Crystal & Space group & System & Theory & Remark & Result & expt. \\
\hline
ZnPdF6 & R-3 & compare: mixture & PBE against the same mixture & - & PBE energy relative to the mixture of competing phases -69 meV per atom & - \\
Rb$_2$GeO$_3$ & No. 2 & - & r2SCAN+U & - & calculated direct gap E$_g$^dir 3.88 eV & - \\
NaSbSe2 & R-3m & - & hybrid DFT (HSE06) & - & calculated E$_{gap}$ 1.1 eV & NaSbSe2 (Fm-3m): band gap 1.3 eV (298 K, approximate) \\
Be$_3$Co$_2$O$_5$ & No. 9 & - & r2SCAN+U & - & calculated direct gap E$_g$^dir 3.50 eV & - \\
BaCu$_4$O$_3$ & No. 82 & - & DFT (r2SCAN) & - & magnetic moment per atom 0.0 Bohr magnetons per atom & - \\
Na$_3$MnCl$_6$ & No. 14 & - & r2SCAN+U & - & volumetric mass density 2.45 g/cm^3; energy relative to competing phases 17 meV per atom & - \\
NaLiTe & P63mc & - & r2SCAN+rVV10 & - & magnetic moment per atom 0.0 Bohr magnetons per atom & - \\
Rb$_2$WO$_4$ & No. 12 & - & r2SCAN+rVV10 & - & bulk modulus K 30 GPa & - \\
MgH$_2$SO$_4$F$_2$ & No. 15 & - & r2SCAN+rVV10 & - & mean atomic volume 11 A^3/atom & - \\
RbBeAs & No. 194 & - & r2SCAN+rVV10 & - & volumetric mass density 3.89 g/cm^3; cohesive energy 3.09 eV/atom & - \\
LiSrAgC$_4$ & No. 1 & - & hybrid DFT (HSE06) & - & calculated direct gap E$_g$^dir 3.80 eV & - \\
LT-TiPtGe & - & - & DFT (r2SCAN) & - & formation energy -1.0 eV/atom & - \\
orthorhombic BaSi$_2$ & - & - & diffusion Monte Carlo on cohesion (with LDA's fixed nodes, against r2SCAN+rVV10) & - & DMC correction to the cohesive energy -0.31 eV/atom & - \\
β-Li$_3$AsO$_4$ & - & - & DFT (r2SCAN) & - & formation energy -2.1 eV/atom & formation enthalpy -1702 kJ/mol (298 K, Barin's thermochemical tables) \\
LiMgPtSn & F-43m & - & DFT (r2SCAN) & - & mean atomic volume 17 A^3/atom & volume 16.36 Å³/atom (diffraction) \\
Rb2AuSn & P-4m2 & - & DFT (r2SCAN) & - & volumetric mass density 5.00 g/cm^3; energy relative to competing phases 39 meV per atom; cohesive energy 2.36 eV/atom & - \\
AgMnF4 & P-1 & - & r2SCAN+U & - & formation energy -2.2 eV/atom & - \\
C14 Ta$_2$Ni$_3$Si & - & - & DFT (r2SCAN) & - & mean atomic volume 13 A^3/atom & - \\
ilmenite-type MnTiO$_3$ & - & transition: Néel & PBE force theorem & - & θ$_{CW}$ (magnetic force theorem) -396 K; width of the magnon spectrum from force-theorem calculations 24 meV; magnon speed v$_m$ (force theorem) 9.5 km/s & Curie-Weiss temperature -210 K (I, magnetic susceptibility), highest magnon energy 10.7 meV (at 2 K, by inelastic neutron scattering) \\
Ba$_3$Yb$_2$O$_5$Cl$_2$ & No. 139 & - & r2SCAN+rVV10 & - & calculated direct gap E$_g$^dir 0.94 eV & - \\
LaIr$_3$B$_2$ & No. 191 & treated as non-magnetic & DFT (r2SCAN) & - & formation energy -0.7 eV/atom & - \\
CaHfF$_6$ & No. 225 & - & PBE0 & - & formation energy -4.1 eV/atom & - \\
Mg$_3$In & No. 166 & - & DFT-PBE & - & magnetic moment per atom 0.0 Bohr magnetons per atom & - \\
YF$_3$ & No. 194 & - & DFT (r2SCAN) & - & volumetric mass density 5.25 g/cm^3; energy relative to competing phases 67 meV per atom; cohesive energy 6.11 eV/atom & YF3 (Pnma): density 5.069 g/cm³, cohesive energy 6.14 eV per atom (heats of formation) \\
3R-CuFeO$_2$ & - & - & r2SCANh & - & formation energy -1.3 eV/atom & formation enthalpy -512.9 kJ/mol (298 K) \\
TlAsTe$_2$ & No. 227 & - & r2SCAN+rVV10 & - & volumetric mass density 7.45 g/cm^3; energy relative to competing phases 36 meV per atom; cohesive energy 2.71 eV/atom & - \\
Ca2CoO4 & Fd-3m & - & r2SCAN+U & - & mean atomic volume 13 A^3/atom & - \\
GdLuS$_3$ & No. 62 & - & DFT (r2SCAN) & the magnetic order is undecided & maximum local magnetic moment 6.98 μB; magnetization 0.00 T; min(E$_{non}$-FM) − E$_{FM}$ 0.0 meV per magnetic atom & - \\
GeNb$_2$Te$_4$ & No. 14 & - & hybrid DFT (HSE06) & - & calculated direct gap E$_g$^dir 0.51 eV & - \\
K$_4$Pt$_3$O$_8$ & No. 166 & - & DFT (r2SCAN) & - & formation energy -1.0 eV/atom & - \\
Ti$_3$O & No. 191 & - & DFT-PBEsol & - & volumetric mass density 5.01 g/cm^3; electronic density of states at the Fermi level N(E$_F$) 0.15 per eV per atom & - \\
BaI2 & P-3m1 & - & rev-vdW-DF2 & - & formation energy -1.8 eV/atom & BaI2 (PbCl2 type, Pnma): formation enthalpy -144 kcal/mol, or -2.081 eV/atom (298 K) \\